First-principles data

## half-Heusler YPtSb, ε_[111] = -1.5%, uniaxial
HSE results
calculated direct gap E_g,dir: 0.747 eV
expt.: unstrained YPtSb (F-43m): band gap = 0.16 eV (high-temperature resistivity)